A neutral Cu interstitial in zinc-blende ZnS (F-43m) (32-atom cell) was studied in r2SCAN+rVV10, where its computed widest gap near the Fermi level equals 2.183 eV and its computed gap between filled and empty levels equals 0.000 eV. In the lab, undoped ZnS (β, F-43m) shows a band gap of 3.54 eV (300 K).

Ge_Sc in YScAl₂O₆ (#146) (1 of 4 replaced) was studied in DFT-r2SCAN, where its computed widest gap near the Fermi level equals 2.809 eV and its computed gap between filled and empty levels equals 0.999 eV.

Within DFT-PBE, 2H-SiC (P63mc) is found to have a computed widest gap near the Fermi level of 2.310 eV and a computed gap between filled and empty levels of 2.310 eV. Experimentally, it has a band gap of 3.33 eV (2H, indirect, exciton gap).

Within optB86b-vdW+U, a vanadium-on-titanium substitution in cubic SrTiO₃ (25% V doping) is found to have a computed widest gap near the Fermi level of 1.443 eV and a computed gap between filled and empty levels of 0.000 eV. Measurements on undoped SrTiO3 (cubic perovskite, Pm-3m) find a band gap of 3.2 eV.

V_Zn⁰ (site 1 of 3) in Cd₃Zn₃S₅Se (#156) (cell size N_atoms = 36) was studied in DFT (LDA), where its computed widest gap near the Fermi level equals 0.911 eV and its computed gap between filled and empty levels equals 0.000 eV.

Within PBEsol+D3, V_Se⁰ (next to 1 Cd and 3 Hg) in Cd₂HgZnSe₄ (#156) (cell size N_atoms = 32) is found to have a computed widest gap near the Fermi level of 0.835 eV and a computed gap between filled and empty levels of 0.835 eV.

Within vdW-DF, V_Hf⁰ (site 1 of 2) in HfC (#186) (cell size N_atoms = 32) (remark: doubtful: the moment doesn't fit the electron count, so bands are partly filled on this k-mesh) is found to have a computed widest gap near the Fermi level of 0.504 eV and a computed gap between filled and empty levels of 0.000 eV.

As substituting for Se (site 2 of 3) in W2Mo2S5Se3 (P3m1) (1 in 9) was studied in PBE+D3(BJ), where its computed widest gap near the Fermi level equals 0.492 eV and its computed gap between filled and empty levels equals 0.000 eV.

Sr5CdO6 (Pmmm) was studied in PW91, where its computed widest gap near the Fermi level equals 2.272 eV and its computed gap between filled and empty levels equals 2.272 eV.

Oᵢ⁰ in HfGeO₄ (#65) (cell size N_atoms = 24) was studied in PBE0@PBE, where its computed widest gap near the Fermi level equals 4.641 eV and its computed gap between filled and empty levels equals 4.641 eV.

Within HSE06@PBE, V_Hf⁰ (site 2 of 2) in Hf₃Zr₂S₁₀ (#164) (cell size N_atoms = 45) is found to have a computed widest gap near the Fermi level of 1.560 eV and a computed gap between filled and empty levels of 1.560 eV.

Within DFT-r2SCAN, Ge₃Si₅ (#38) is found to have a computed widest gap near the Fermi level of 0.685 eV and a computed gap between filled and empty levels of 0.685 eV.

A 2D sheet of InGaSeTe was studied in DFT-PBEsol, where its computed widest gap near the Fermi level equals 0.470 eV and its computed gap between filled and empty levels equals 0.470 eV.

Al₂AsSb (#160) was studied in B3LYP, where its computed widest gap near the Fermi level equals 1.783 eV and its computed gap between filled and empty levels equals 1.783 eV.

Sᵢ⁰ in Cd₃S₂Se (#156) (cell size N_atoms = 36) was studied in HSE06@PBE, where its computed widest gap near the Fermi level equals 1.452 eV and its computed gap between filled and empty levels equals 1.452 eV.

Oᵢ⁰ in Ba₂ZrTiO₆ (#25) (cell size N_atoms = 40) was studied in DFT-HSE06, where its computed widest gap near the Fermi level equals 3.941 eV and its computed gap between filled and empty levels equals 3.941 eV. As measured, undoped Ba2ZrTiO6 (alloy, Pm-3m) has a band gap of 3.3 eV (diffuse reflectance).

Within TASK, Cd substituting for Y in Ga3YN4 (P-43m) (1 in 4) is found to have a computed widest gap near the Fermi level of 2.136 eV and a computed gap between filled and empty levels of 0.000 eV.

S substituting for Te (site 5 of 7) in GeBi2Sb2Te7 (P3m1) (1 in 21) was studied in HSE06@PBE, where its computed widest gap near the Fermi level equals 0.401 eV and its computed gap between filled and empty levels equals 0.401 eV.

Within BLYP, As_C (site 2 of 6) in ZrSiC₂ (#156) (1 of 24 replaced) is found to have a computed widest gap near the Fermi level of 0.862 eV and a computed gap between filled and empty levels of 0.000 eV.

O_H (site 3 of 3) in Li₂BaSrH₆ (#123) (8.33% O doping) was studied in DFT-HSE06 (remark: doubtful: the moment doesn't fit the electron count, so bands are partly filled on this k-mesh), where its computed widest gap near the Fermi level equals 2.771 eV, its computed gap between filled and empty levels equals 0.000 eV, its net spin moment of the cell equals 0.750 μB and its largest spin moment on one atom equals 0.229 μB.

Within DFT-PBE, Ga_Al⁰ in Ga₂AlAs₃ (#156) (cell size N_atoms = 24) is found to have a computed widest gap near the Fermi level of 0.458 eV and a computed gap between filled and empty levels of 0.458 eV.

Within PBE0@PBE, NaOH (Pbcm) is found to have a computed widest gap near the Fermi level of 6.057 eV and a computed gap between filled and empty levels of 6.057 eV.

A neutral Si vacancy (site 3 of 4) in Si (P-1) (32-atom cell) was studied in DFT-HSE06, where its computed widest gap near the Fermi level equals 0.647 eV and its computed gap between filled and empty levels equals 0.647 eV. In the lab, undoped Si (Fd-3m) shows a band gap of 1.09 eV (pure).

Ga substituting for Si (site 2 of 4) in SnSi4C5 (R3m) (1 in 12) was studied in PBE+D3(BJ), where its computed widest gap near the Fermi level equals 1.336 eV and its computed gap between filled and empty levels equals 0.000 eV.

Within DFT-HSE06, Rb₂ZnNiCl₆ (#147) is found to have a computed widest gap near the Fermi level of 3.686 eV, a computed gap between filled and empty levels of 3.686 eV and a largest spin moment on one atom of 1.607 μB.

V_Al⁰ in wurtzite AlAs (cell size N_atoms = 36) was studied in DFT-HSE06, where its computed widest gap near the Fermi level equals 1.442 eV, its computed gap between filled and empty levels equals 0.430 eV, its net spin moment of the cell equals 3 μB and its largest spin moment on one atom equals 0.297 μB. As measured, undoped AlAs (zincblende, F-43m) has a band gap of 2.15 eV (298 K).

V_Si⁰ (site 1 of 2) in YSi₂TaO₈ (#82) (cell size N_atoms = 24) was studied in DFT-r2SCAN, where its computed widest gap near the Fermi level equals 2.230 eV and its computed gap between filled and empty levels equals 0.917 eV.

Bi_Sb⁰ (site 3 of 3) in BiSbTe₃ (#1) (cell size N_atoms = 30) was studied in r2SCANh, where its computed widest gap near the Fermi level equals 0.652 eV and its computed gap between filled and empty levels equals 0.652 eV.

Within HSE06@PBE, Na_Ag in delafossite LuAgO₂ (1 of 7 replaced) is found to have a computed widest gap near the Fermi level of 3.678 eV and a computed gap between filled and empty levels of 3.678 eV.

A neutral S-on-Mo antisite (next to 6 Se) in W2Mo3S3Se7 (Cm) (30-atom cell) was studied in r2SCAN+D3(BJ), where its computed widest gap near the Fermi level equals 0.319 eV and its computed gap between filled and empty levels equals 0.175 eV.

Cu_Mg in BaMg₂P₂ (#164) (1 of 12 replaced) was studied in WC, where its computed widest gap near the Fermi level equals 0.834 eV and its computed gap between filled and empty levels equals 0.000 eV.

Sb_Zn (site 4 of 4) in BeZn₄SeTe₄ (#8) (1 of 12 replaced) was studied in revPBE (remark: doubtful: the moment doesn't fit the electron count, so bands are partly filled on this k-mesh), where its computed widest gap near the Fermi level equals 0.380 eV and its computed gap between filled and empty levels equals 0.000 eV.